{"formula": "face-centered tetragonal indium metal", "case": "under uniaxial strain of +2.4% in the [100] direction, other dimensions fixed", "xc": "LDA", "density of states within about 0.2 eV of the Fermi level [states/eV per atom]": 0.438, "mean Fermi velocity [10⁵ m/s]": 15.15, "Drude plasma energy (mean over directions) [eV]": 10.77, "resistivity times mean free path, ρλ (mean over directions) [10⁻¹⁶ Ω m²]": 6.914, "measured": "unstrained In (I4/mmm): plasma energy 10.9 eV (unrestricted Drude plus two-Lorentz fit)"}
{"formula": "aluminum trihydride (AlH3)", "sg": "R-3c", "case": "(0001) biaxial strain, ε∥ = +1.5%, ε⊥ = 0", "xc": "GW (G0W0 from PBE)", "calculated smallest direct gap [eV]": 4.594, "measured": "unstrained AlH3 (R-3c): optical gap 3.72 eV (powder, UV-vis diffuse reflectance absorption edge)"}
{"formula": "cristobalite-type boron orthophosphate", "case": "16 GPa", "xc": "PBEsol", "volume [Å³ per atom]": 8.6, "measured": "BPO4 (I-4) at ambient pressure: volume 10.38 Å³/atom (diffraction)"}
{"formula": "Al2CGe", "sg": "P63/mmc", "xc": "MACE-MPA-0 (machine-learned potential)", "bulk modulus [GPa]": 105}
{"formula": "B1 scandium monoantimonide", "case": "biaxial ε∥ = -1%, (110) plane", "xc": "MACE-MPA-0 (machine-learned potential)", "volume [Å³ per atom]": 25.2, "measured": "unstrained ScSb (Fm-3m): volume 24.87 Å³/atom (diffraction)"}
{"formula": "RuNbSi", "sg": "F-43m", "xc": "PBEsol", "energy of formation [eV per atom]": -0.33}
{"formula": "Nb2VHfN4", "sg": "P-6m2", "xc": "r2SCAN", "energy of formation [eV per atom]": -1.36}
{"formula": "Be7Mg", "sg": "P-6m2", "xc": "PBE", "bulk modulus [GPa]": 99}